Formula & Space group & Case & Theory & Remark & Result & experimental value \\
\hline
tetragonal HfTaB$_{2}$ & P4/mmm & boron-site chlorine (ClB) (next to 4 Hf and 2 Ta), substitution level 1/16 & TPSS & doubtful: it includes the strain energy of another functional's geometry & substitution energy -0.6 eV & - \\
rock-salt lanthanum monoantimonide(110) slab & Fm$\bar{3}$m & 11.4 Å thick film & DFT-r2SCAN & - & theoretical band gap 0.0 eV & bulk LaSb (NaCl type, Fm-3m): band gap 0 eV (a metal, no gap) \\
trigonal ordered Ga$_{0.5}$Al$_{0.5}$P & P3m1 & - & PET-MAD-S 1.6+D3(BJ) (machine-learned potential) & - & volume 20 Å³/atom & - \\
monoclinic ZrGeSi$_{4}$N$_{8}$ & Pm & - & DFT-PBE & - & mean electron effective mass 0.70 m_e & - \\
tetragonal Co$_{2}$NiSi$_{6}$(101) slab & I4/mmm & 14.8 Å thick film & DFT-PBE & - & mean distance to the nearest neighbour 2.302 Å; distance between the film's outermost nuclei 13.93 Å; shortest distance between two atoms 2.254 Å & - \\
CsCl-type caesium bromide(110) slab & - & 9.0 Å thick film & DFT-PBEsol & - & theoretical band gap 3.9 eV & bulk CsBr (Pm-3m): band gap 7.3 eV \\
Sn2Si2S4TeSe3 & - & sheet & DFT-PBE & - & mean distance to the nearest neighbour 2.465 Å; height between the outermost atoms 3.262 Å; lattice constant a 7.097 Å; lattice constant b 12.85 Å; mean distance from Se to its 3 nearest neighbours 2.597 Å; mean distance from Te to its 3 nearest neighbours 2.826 Å & - \\
rhombohedral BiSbTe$_{3}$ & R3m & free-standing 2D crystal, layer count 2 & optB86b-vdW & doubtful & electron affinity 4.5 eV & - \\
monoclinic Nb$_{2}$W$_{3}$Mo$_{2}$(100) slab & C2/m & 4.9 Å thick film & DFT-r2SCAN & - & work function 3.9 eV & - \\
monoclinic MoSeTe & Cm & free-standing 2D crystal, layer count 2 & DFT (LDA) & doubtful & hole mass (harmonic mean over directions) 0.790 m_e & - \\
InGa3O6 & R3 & - & MACE-MPA-0 (machine-learned potential) & - & formation energy -1.9 eV/atom & - \\
orthorhombic platinum digermanide (PtGe$_{2}$) & Pnnm & (010) facet, 12.6 Å thick film & PET-OMat-S (machine-learned potential) & - & surface energy 0.9 J/m2 & - \\
beta-LiAsSe$_{2}$(010) slab & - & 13.5 Å thick film & DFT-PBE & - & ionization energy 5.2 eV & - \\
cubic palladium (Pd) & Fm$\bar{3}$m & substitutional gold dopant (AuPd), substitution level 1/27 & revPBE & doubtful & density of states within about 0.4 eV of the Fermi level 1.516 states/eV per atom & - \\
wurtzite magnesium monoxide & P6$_{3}$mc & neutral oxygen interstitial ($\mathrm{O_{i}}$), 36-atom supercell & DFT-PBEsol & - & theoretical widest gap near the Fermi level 3.149 eV; theoretical gap between filled and empty levels 3.149 eV & undoped MgO (Fm-3m): band gap 7.8 eV \\
cubic Nb$_{4}$C$_{3}$N & Pm$\bar{3}$m & - & DFT-PBE & - & volume 11 Å³/atom & - \\